{"compound": "PtSeTe", "space_group": "P3m1", "system": "(11-20) face, 5.9 Å thick layer", "method": "DFT-PBE", "remark": "doubtful", "near-Fermi-level density of states (DOS, window half-width ≈ 0.2 eV) [states/eV per atom]": 0.409}
{"compound": "Fe₂PtNi", "space_group": "Pmmm", "system": "(110) face, 6.3 Å thick layer", "method": "DFT (LDA)", "near-Fermi-level density of states (DOS, window half-width ≈ 0.2 eV) [states/eV per atom]": 0.974, "near-E_F spin polarization [%]": -56.85, "highest spin moment of any atom [μ_B]": 2.755}
{"compound": "CoNiCu", "space_group": "I4mm", "system": "(110) face, 7.0 Å thick layer", "method": "DFT-PBEsol", "near-Fermi-level density of states (DOS, window half-width ≈ 0.2 eV) [states/eV per atom]": 1.090, "near-E_F spin polarization [%]": -65.62, "highest spin moment of any atom [μ_B]": 1.849}
{"compound": "HfTiSi2", "space_group": "Pmn21", "system": "(100) surface, 7.4 Å film", "method": "RPBE", "near-Fermi-level density of states (DOS, window half-width ≈ 0.2 eV) [states/eV per atom]": 0.573}
{"compound": "Pt2AgCu4Al3", "space_group": "Cm", "system": "(010) surface, 4.2 Å film", "method": "DFT-r2SCAN", "remark": "doubtful", "near-Fermi-level density of states (DOS, window half-width ≈ 0.2 eV) [states/eV per atom]": 0.313}
{"compound": "NaMnH₄", "space_group": "Cmmm", "system": "(010) face, 13.5 Å thick layer", "method": "DFT-PBE", "near-Fermi-level density of states (DOS, window half-width ≈ 0.2 eV) [states/eV per atom]": 0.215, "near-E_F spin polarization [%]": -71.46, "highest spin moment of any atom [μ_B]": 2.896}
{"compound": "Cd", "space_group": "I4/mmm", "system": "(101) face, 13.9 Å thick layer", "method": "DFT-r2SCAN", "near-Fermi-level density of states (DOS, window half-width ≈ 0.2 eV) [states/eV per atom]": 0.388}
{"compound": "1T-TiSe₂", "system": "nanosheet, 5-layer slab", "method": "rev-vdW-DF2", "near-Fermi-level density of states (DOS, window half-width ≈ 0.2 eV) [states/eV per atom]": 0.317}
{"compound": "VOCl", "space_group": "Pmmn", "method": "DFT (LDA)", "near-Fermi-level density of states (DOS, window half-width ≈ 0.2 eV) [states/eV per atom]": 0.942, "near-E_F spin polarization [%]": 100, "highest spin moment of any atom [μ_B]": 2.105, "experimental value": "ordered moment = 1.3 μB (for V, roughly, at 2 K, by neutron diffraction, on a powder)"}
{"compound": "AuCuSn2", "system": "(10-10) film, about 7 Å thick, with In for the outermost Sn", "method": "DFT-PBEsol", "remark": "doubtful", "near-Fermi-level density of states (DOS, window half-width ≈ 0.2 eV) [states/eV per atom]": 0.419}
{"compound": "W₂MoSi₆", "space_group": "Fmmm", "system": "(010) face, 15.7 Å thick layer", "method": "DFT-r2SCAN", "near-Fermi-level density of states (DOS, window half-width ≈ 0.2 eV) [states/eV per atom]": 0.250}
{"compound": "Ru₂CoCuAl₂", "space_group": "Cmmm", "system": "(100) face, 4.1 Å thick layer", "method": "WC", "near-Fermi-level density of states (DOS, window half-width ≈ 0.2 eV) [states/eV per atom]": 1.128, "near-E_F spin polarization [%]": -48.95, "highest spin moment of any atom [μ_B]": 1.484}